Computed values

Task: estimate the DFT-PBE result for a (112̄0) slab of ordered Hg₀.₅Cd₀.₅S₀.₅Te₀.₅ (R3m, #160) (8.9 Å slab).
Answer: ionization energy 5.4 eV

Task: estimate the GFN1-xTB (tight binding) result for ordered Sn₀.₁Si₀.₉ (Cm, #8).
Answer: volume 23 Å³/atom

Task: estimate the PBE0 result for Zn₃Hg₃S₄Se₂ (P1, #1) (remark: doubtful: it includes the strain energy of another functional's geometry).
Answer: energy of mixing from Hg3S2Se and Zn3S2Se in the Cm structure 15.88 meV/atom

Q: What does SevenNet-l3i5 (machine-learned potential) give for the aluminum gallium carbide Al₅Ga₇C₃ (P1, #1)?
A: The shear modulus (Hill average) is 15.02 GPa, the Young's modulus (Hill average) is 41.26 GPa, the highest zone-centre vibration of the computed cell is 1676 cm⁻¹ and the energy of mixing from Ga4C and Al4C in the R-3m structure is -34.28 meV/atom.

When Nd2O2Te (I4/mmm) is measured, the volume is 20.75 Å³/atom (diffraction).
Q: What does SevenNet-l3i5 (machine-learned potential) give for Nd₂O₂Te (I4/mmm, #139)?
A: The volume is 22 Å³/atom.

Task: estimate the WC result for Zr₃GeO₈ (P2/m, #10) (remark: doubtful: it includes the strain energy of another functional's geometry).
Answer: energy of formation -3.0 eV/atom

In experiments on PtSe2 (1T, P-3m1), the band gap is 0.62 eV (film, bilayer, scanning tunneling spectroscopy).
Q: What does MS2 give for 1T-PtSe2 (P-3m1)?
A: The computed band gap is 0.0 eV.

Task: estimate the DFT-r2SCAN result for a (110) slab of ordered MnGa₀.₅Al₀.₅ (Pmmm, #47) (8.7 Å slab) (remark: doubtful: it includes the strain energy of another functional's geometry).
Answer: surface energy 1.4 J/m2

Task: estimate the DFT-PBE result for a neutral selenium monovacancy in NaLaOSe (R3m, #160) (cell size N_atoms = 28).
Answer: mean outward shift of the defect site's first shell of neighbours -0.218 Å and largest shift of a host atom 0.486 Å

Task: estimate the DFT (LDA) result for the (11-20) surface of BaSrZnAs2 (P3m1) (6.6 Å film) (remark: doubtful: it includes the strain energy of another functional's geometry).
Answer: surface energy 0.7 J/m2

Task: estimate the DFT-PBE result for a (0001) slab of Lu (P6₃/mmc, #194) (10.7 Å slab) (remark: doubtful: it includes the strain energy of another functional's geometry).
Answer: surface energy 1.3 J/m2

Task: estimate the DFT-PBE result for a sheet of As2Se3 (remark: doubtful).
Answer: lattice constant a 4.506 Å

Task: estimate the DFT-PBEsol result for substitutional oxygen on the nitrogen site (site 2 of 4) in ordered In₀.₇₅Ga₀.₂₅N (P3m1, #156) (1 out of 16).
Answer: substitution energy -2.3 eV

Task: estimate the r²SCAN+SOC result for a neutral nitrogen interstitial in Th-Al compound Th₃Al₂ (P4/mbm, #127) (cell size N_atoms = 30).
Answer: density of states within about 0.4 eV of the Fermi level 0.926 states/eV per atom

Q: What does PET-OMat-S (machine-learned potential) give for a sheet of MoSSe (P-3m1) (1 layer) (remark: doubtful: it includes the strain energy of another functional's geometry)?
A: The energy of formation is -0.8 eV/atom.

Task: estimate the DFT-PBE result for TiGeO₄ (Cmmm, #65).
Answer: computed smallest direct gap 1.269 eV